Calculated properties

compound  symmetry  case  theory  calculated bandgap energy [eV]  observed
monoclinic CdZn2O3  Cm  -  GLLB-SC  1.56  -
β-bismuth trifluoride  -  -  r2SCAN+D3(BJ)  5.68  -
SrCdF4  P4/mmm  -  GW (G0W0 from PBE)  6.97  -
Ga4N3Cl3  -  atomically thin sheet, +1% uniaxial strain along a shortest lattice vector  HSE06@PBE  3.64  -
rock-salt lead telluride  Fm-3m  -1.2% uniaxial strain along [001]  LDA  0.53  unstrained PbTe (Fm-3m): band gap = 0.32 eV (direct)
indium monotelluride (InTe)  -  atomically thin sheet  PBE  1.16  -
rhombohedral ordered InGa0.5Al0.5O3  R3  +1% uniaxial strain along [0001]  HSE06@PBE  3.80  -
orthorhombic Sr2SnTiO6  Pmm2  -  r²SCAN  2.69  -
trigonal ordered Al0.5Ga0.5N  P3m1  -  PBE  2.60  -
W3SnS7Se  P3m1  -  HSE06@PBE  0.53  -
orthorhombic Sn4O7Te  Pmm2  on the lattice of Zr4O7Te  HSEsol  0.00  -
monoclinic antimony trisulfide (Sb2S3)  C2/m  -4.5% uniaxial strain along [100]  PBE0@PBE  1.83  unstrained Sb2S3 (orthorhombic, Pnma): band gap = 1.72 eV (298 K, direct)
beta-tin monosulfide  -  -  HSE06@PBE  0.65  SnS (orthorhombic, Pnma): band gap = 1.08 eV
trigonal Ge2VSbTe5  P3m1  +1.6% biaxial strain in the (0001) plane, other dimensions held  revPBE  0.00  -
cubic ordered Ba0.5Sr0.5HfO3  Fm-3m  -  revPBE  3.82  -
NbMo2ReS8  -  sheet, +1% biaxial strain in its plane  PBE  0.85  -
wurtzite beryllium oxide  P6_3mc  +1.5% uniaxial strain along [0001]  HSE06@PBE  9.37  unstrained BeO (wurtzite, P63mc): band gap = 10.6 eV
monoclinic CdMnSeTe  Cm  -0.75% uniaxial strain along [100]  HSE06  1.62  -
ScSbSe2Te  -  atomically thin sheet  PBEsol  0.55  -
orthorhombic AgGaSeS  I2_12_12_1  -  LAK  1.52  AgGaSeS (alloy, I-42d): band gap = 2.33 eV (nanostructure, UV-vis absorption edge extrapolation)
indium monoselenide (InSe)  -  atomically thin sheet  HSEsol  2.50  -
ZnHgSSe  P3m1  at 1 GPa  PBE  0.23  -
hexagonal WHfS2Te2  P-6m2  -  HSE06  0.00  -
rhombohedral barium hexafluoroplumbate (BaPbF6)  R-3m  -  HSE06  5.03  -
tetragonal scandium niobate (ScNbO4)  P-4m2  -  GW (G0W0 from PBE)  2.91  ScNbO4 (monoclinic wolframite-type, P2/c): band gap = 4.8 eV (powder, UV-vis diffuse reflectance)
trigonal TiSnSi2O8  P3  -  HSEsol  5.32  -
Cu2InAlO4  Imm2  -0.5% biaxial strain in the (100) plane  LDA+U  1.09  -
ordered Hf0.5Zr0.5Se2  -  atomically thin sheet  HSE06@PBE  1.18  -
hexagonal InScO3  P6_3/mmc  on the lattice of InGaO3  GW (G0W0 from PBE)  4.38  -
GeSi2  I-4m2  -1% uniaxial strain along [001]  PBEsol  0.30  -
cubic aluminum (Al)  Fm-3m  -  revPBE  0.00  band gap = 0 eV (a metal, no gap)
cubic perovskite PbSnO3  Pm-3m  at 3 GPa  GW (G0W0 from PBE)  2.50  PbSnO3 (Fd-3m) at ambient pressure: band gap = 2.8 eV (powder, UV-vis diffuse reflectance)